DFT results

Task: estimate the HSEsol result for ilmenite LiNbO$_3$.
Answer: formation energy -2.69 eV/atom
In the lab, LiNbO3 (R3c) shows a formation enthalpy of -1338 kJ/mol, or -2.774 eV/atom.

Q: What does r2SCAN meta-GGA give for orthorhombic Al$_2$PtSc (space group Cmcm)?
A: The formation energy is -1.05 eV/atom.

Q: What does r2SCAN meta-GGA give for cubic NV$_3$Zn$_2$ (space group P4$_1$32)?
A: The formation energy is -0.65 eV/atom.

Q: What does HSE06 hybrid DFT give for hexagonal ordered W$_{0.875}$Mo$_{0.125}$Te$_2$ (space group P$\bar{6}$m2)?
A: The formation energy is -0.16 eV/atom.

Task: estimate the r2SCAN+U result for monoclinic AsFeO$_4$ (space group P2/c).
Answer: formation energy -1.51 eV/atom
When AsFeO4 (P21/c) is measured, the formation enthalpy is -899 kJ/mol (298.15 K, calorimetry).

Q: What does r2SCAN meta-GGA give for trigonal OSi$_3$Y (space group P$\bar{3}$m1)?
A: The formation energy is -1.41 eV/atom.

Task: estimate the r2SCAN meta-GGA result for monoclinic Mg$_7$N$_{16}$Ti$_9$ (space group P2/m).
Answer: formation energy -1.62 eV/atom

Q: What does r2SCAN+rVV10 give for orthorhombic AgNa$_3$Te$_2$ (space group Ibam)?
A: The formation energy is -0.81 eV/atom.